When monoclinic palladium sulfide Pd<sub>5</sub>S<sub>2</sub> (space group #15) (pH: 0) is calculated with a Pourbaix diagram (r²SCAN, with tabulated energies of ions and oxides), the driving force to decompose in water at pH 0 and 0 V is 0.06 eV per atom, the share of its atoms other than O and H that dissolve or leave as gas at pH 0 and 0 V is 0.00 % and the volume of the solids with oxygen that it turns into at pH 0 and 0 V, over its own is 0.0.